PET-OMat-S (machine-learned potential) predicts that WTiO4 in Cmmm (+2.4% uniaxial strain along [001], other dimensions held) (remark: doubtful: it relaxed to a cell whose proportions differ from the given one's by over 8%) has an energy difference ΔE with respect to the unstrained lattice of 7.460 meV/atom and a longitudinal stress in uniaxial tension (+) or compression (−) of 8.462 GPa. GLLB-SC gives Ge1 O4 Sn3 in C2/m a hole effective mass (harmonic mean over directions) of 1.252 m0. PET-OMat-S (machine-learned potential) predicts that Al1 Co1 Ni1 Pt1 in Pmmm has an average volume per atom of 12.6 Å³/atom. PBE predicts that Ga1 In1 N2 in P3m1 (+0.5% [0001] uniaxial strain) has an energy difference ΔE with respect to the unstrained lattice of 0.236 meV/atom and a longitudinal stress in uniaxial tension (+) or compression (−) of 1.219 GPa. PW91 gives Nb5 Ta1 in P2/m (using the TaW$_5$ cell parameters) a density of electronic states g(E) within roughly 0.2 eV on either side of the Fermi level of 1.336 states/eV per atom. PBE predicts that TaNbP2 in Pmm2 (+1% uniaxial strain along [100]) has a calculated VBM–CBM gap of 0.00 eV. HSE06 gives CdZn3S2Se2 in P3m1 a calculated direct band gap of 2.275 eV. rev-vdW-DF2 predicts that S1 Te3 Ti2 in P3m1 has a density ρ of 5.607 g/cc, a ⟨d$_{NN}$⟩ of 2.671 angstrom, a cell length a of 3.616 angstrom, a c lattice constant of 13.36 angstrom and a mean distance d$_{avg}$ of the 6 nearest atoms from the Ti site of 2.706 angstrom. MACE-MPA-0 (machine-learned potential) predicts that WTiV2O8 in P2/m has an incompressibility of 177 GPa. PET-OMat-S (machine-learned potential) predicts that As1 Ga2 In1 P2 in P3m1 has an average volume per atom of 23.7 Å³/atom. PBEsol predicts that Ru1 Si1 Ta1 in Ima2 (under biaxial strain of +2% in the (001) plane) has a density of electronic states g(E) within roughly 0.4 eV on either side of the Fermi level of 0.689 states/eV per atom, an energy difference ΔE with respect to the unstrained lattice of 13.07 meV/atom and a direction-averaged in-plane stress σ$_{ip}$ (positive for tension) of 7.216 GPa. PBEsol gives HgSiN2 in P3m1 (+2.4% biaxial strain in the (11-20) plane) (remark: doubtful) a density of electronic states g(E) within roughly 0.2 eV on either side of the Fermi level of 0.135 states/eV per atom. vdW-DF-C09 gives Mo3 S8 W1 in Pmm2 (remark: doubtful: it includes the strain energy of another functional's geometry) a formation enthalpy of -1.26 eV/atom. rev-vdW-DF2 gives hexagonal boron nitride (+2.25% [11$\bar{2}$0]/[1$\bar{1}$00] shear strain) (remark: doubtful) a hole effective mass (harmonic mean over directions) of 0.970 m0. PBEsol gives wurtzite magnesium telluride in P6$_3$mc (Cmc2₁ starting structure) a density ρ of 3.775 g/cc, a ⟨d$_{NN}$⟩ of 2.788 angstrom, a cell length a of 4.562 angstrom, a c lattice constant of 7.413 angstrom and a shortest Mg–X distance (X any atom) of 2.788 angstrom. When it is measured, the density is 3.85 g/cm³ (wurtzite) and a = 4.529, c = 7.345 Å (wurtzite). MACE-MPA-0 (machine-learned potential) gives Al4 As7 In4 Sb1 in Pm (under biaxial strain of +0.5% in the (001) plane) an energy difference ΔE with respect to the unstrained lattice of 0.269 meV/atom and a direction-averaged in-plane stress σ$_{ip}$ (positive for tension) of 0.316 GPa. vdW-DF-cx predicts that Ag1 Li1 Nb2 O6 in R32 (+1% [0001] uniaxial strain) has a calculated direct band gap of 1.346 eV. PBEsol predicts that LaTaO$_4$ (lanthanum orthotantalate) in P$\bar{4}$m2 (remark: without LO-TO splitting) has a maximum zone-center phonon frequency (no LO-TO splitting) of 652 cm-1. In experiments on LaTaO4 (P21/c), the highest zone-centre phonon is 832 cm⁻¹ (polycrystal, 97.5% dense, infrared reflectivity fit). vdW-DF-cx predicts that Ag1 Mo2 Pt1 in Pmm2 (-2.4% [010] uniaxial strain) has a density of electronic states g(E) within roughly 0.2 eV on either side of the Fermi level of 0.549 states/eV per atom. PET-OMat-S (machine-learned potential) gives Ti1 W1 in Cmmm (under biaxial strain of +1% in the (001) plane) a lowest optical phonon frequency at Γ (imaginary shown as negative) of 144.7 cm-1. AM05 gives Hf1 N5 Ti4 in R$\bar{3}$m a density of electronic states g(E) within roughly 0.2 eV on either side of the Fermi level of 0.405 states/eV per atom. SevenNet-l3i5 (machine-learned potential) predicts that Ag2 Bi1 Na1 S4 in I$\bar{4}$2m has a formation enthalpy of -0.24 eV/atom. SCAN predicts that Ge3 Ni3 Pt1 Si1 in Pm has a density of electronic states g(E) within roughly 0.2 eV on either side of the Fermi level of 0.334 states/eV per atom. PBE predicts that Mg4 Mn1 Y1 in Cmcm has an average volume per atom of 23.0 Å³/atom. SevenNet-l3i5 (machine-learned potential) predicts that Hf1 Nb1 O6 Sr2 in I4/m has an average volume per atom of 13.7 Å³/atom. PBE predicts that O4 Si1 Sn1 in P2 has a θ$_D$ from elastic constants of 287.8 K. HSEsol gives Ge1 Li4 Se6 Si1 in Cm (using the Li$_4$GeSiS$_6$ cell parameters) a calculated direct band gap of 2.735 eV. SevenNet-l3i5 (machine-learned potential) gives CoNiAl in I4mm (+1.5% uniaxial strain along [110]) (remark: doubtful: it relaxed to a cell whose proportions differ from the given one's by over 8%) an energy difference ΔE with respect to the unstrained lattice of 1.137 meV/atom and a longitudinal stress in uniaxial tension (+) or compression (−) of 2.061 GPa. PET-OMat-S (machine-learned potential) gives Cd3 Cu3 S5 Se1 in Cm (remark: without LO-TO splitting) a maximum zone-center phonon frequency (no LO-TO splitting) of 300 cm-1. LDA gives MnS$_2$ (manganese disulphide) in Pa$\bar{3}$ (spin-paired calculation) an average volume per atom of 13.0 Å³/atom. HSE06 gives HfTiZr2O8 in P-1 (+1.5% biaxial strain in the (001) plane) a calculated direct band gap of 3.994 eV. LDA predicts that Bi1 La1 O6 Ru2 in R32 has a density of electronic states g(E) within roughly 0.2 eV on either side of the Fermi level of 0.723 states/eV per atom, a spin polarization near E$_F$ of -24.91 % and a largest on-site spin moment of 0.585 Bohr magnetons.